{"formula": "Cu6Ba3SiGe2", "sg": "C2/m", "xc": "r2SCAN+SOC", "remark": "doubtful: it includes the strain energy of another functional's geometry", "mixing enthalpy with respect to R-3m BaCu2Si and R-3m BaCu2Ge [meV per atom]": 0.255}
{"formula": "Al2La6O", "sg": "Fm-3m", "case": "neutral aluminum vacancy, supercell of 36 atoms", "xc": "HSE12", "density of states within about 0.4 eV of the Fermi energy [states/eV per atom]": 0.717}
{"formula": "AlMo2Ti3", "sg": "P4/mmm", "case": "(101)-oriented surface, d_slab = 12.1 Å", "xc": "DFT-LDA", "density of states within about 0.2 eV of the Fermi energy [states/eV per atom]": 1.091}
{"formula": "SnPt6Ti", "sg": "P4/mmm", "xc": "r2SCAN meta-GGA", "a [Å]": 3.967, "c [Å]": 7.981}
{"formula": "Pt3Rh2V3", "sg": "Pm", "xc": "r2SCAN meta-GGA", "ρ_calc [g/cm³]": 14.03, "avg. NN distance rNN [Å]": 2.649, "a [Å]": 5.404, "unit cell dimension b [Å]": 4.359, "c [Å]": 5.458, "β angle of the conventional unit cell [deg]": 119.7}
{"formula": "HfY4C4N", "sg": "I4/m", "xc": "PET-OMat-S (machine-learned potential)", "bulk modulus [GPa]": 140}
{"formula": "dinickel boride", "sg": "Pnma", "xc": "GGA-PBEsol", "atomic volume [Å3/atom]": 8.6, "measured": "Ni2B (I4/mcm): volume = 8.82 Å³/atom (diffraction)"}
{"formula": "Zn12Sb5As3O24", "sg": "P1", "xc": "GGA-PBEsol", "Sb–neighbour distance averaged over the 3 closest atoms [Å]": 1.967}
{"formula": "Ga5P4As", "sg": "I-4m2", "xc": "AM05", "remark": "doubtful: it includes the strain energy of another functional's geometry", "enthalpy of formation [eV/atom]": -0.39}
{"formula": "SrAl", "sg": "Cmcm", "case": "Sn substituting for Al (4-fold site), 1 in 16", "xc": "HSE06 hybrid DFT", "density of states within about 0.4 eV of the Fermi energy [states/eV per atom]": 0.606}
{"formula": "Mg2SnGeN4", "sg": "Pmn21", "case": "Pb substituting for Sn, 1 in 4", "xc": "BEEF-vdW", "remark": "doubtful: it includes the strain energy of another functional's geometry", "energy of substitution [eV]": 1.79}
{"formula": "Pt8Mn", "sg": "I4/mmm", "xc": "GGA-PBEsol", "a [Å]": 8.267, "c [Å]": 3.894}
{"formula": "AgPdPt2Mg4", "sg": "R-3m", "case": "(11-20)-oriented surface, d_slab = 11.2 Å", "xc": "HSE06 hybrid DFT", "calculated band gap Eg [eV]": 0.00}
{"formula": "rock salt niobium(IV) carbide", "sg": "Fm-3m", "case": "substitutional cerium on the niobium site, sublattice concentration 1/16", "xc": "r2SCAN meta-GGA", "energy of substitution [eV]": 1.70}
{"formula": "CuPd3Ba4", "sg": "Pmm2", "xc": "BEEF-vdW", "density of states within about 0.4 eV of the Fermi energy [states/eV per atom]": 0.506}
{"formula": "Ga5Sb2AsSe3", "sg": "Pmm2", "xc": "GGA-PBEsol", "remark": "doubtful: the gap is so narrow that the bands may be inverted", "CBM effective mass [m_e]": 0.18}
{"formula": "BeB2C2", "sg": "Pmmn", "case": "substitutional mercury on the boron site (site 3 of 3), sublattice concentration 1/16", "xc": "r2SCAN meta-GGA", "energy of substitution [eV]": 8.56}
{"formula": "Ni5Pd3PtFe3", "sg": "Pm", "case": "neutral antisite iron on the palladium sublattice (next to 4 Fe, 3 Ni, 3 Pd and 2 Pt), supercell of 24 atoms", "xc": "r2SCAN meta-GGA", "average outward movement of the atoms coordinating the defect site [Å]": -0.029, "largest host-atom relaxation distance [Å]": 0.064}
{"formula": "niobium(V) iodide", "sg": "P2_1/c", "case": "substitutional sulfur on the iodine site (site 2 of 5), sublattice concentration 1/20", "xc": "DFT-LDA", "calculated electronic gap between occupied and empty levels [eV]": 0.000}
{"formula": "wurtz-stannite HgCu2SiSe4", "case": "substitutional thallium on the mercury site, sublattice concentration 1/4", "xc": "PET-MAD-S 1.6+D3(BJ) (machine-learned potential)", "energy of substitution [eV]": 0.22}
{"formula": "IrLaSiN", "sg": "P4/nmm", "case": "substitutional antimony on the iridium site, sublattice concentration 1/8", "xc": "r2SCAN+rVV10", "energy of substitution [eV]": 3.85}
{"formula": "Na4K2Cs2TeSe3", "sg": "Pm", "xc": "MACE-MPA-0 (machine-learned potential)", "polycrystalline shear wave velocity [km/s]": 1.693, "Debye temperature from elastic constants [K]": 173.8}
{"formula": "ZnAgAu2Sc2Mg2", "sg": "P-4m2", "case": "neutral antisite silver on the gold sublattice (site 2 of 2), pure-element reservoirs, 32-atom supercell", "xc": "rMS-RPBEl", "remark": "doubtful: it includes the strain energy of another functional's geometry", "ΔEf [eV]": 1.08}
{"formula": "LaHCl2", "sg": "R3m", "case": "nanosheet, 3-layer slab", "xc": "HSE06+D3", "calculated band gap Eg [eV]": 5.78}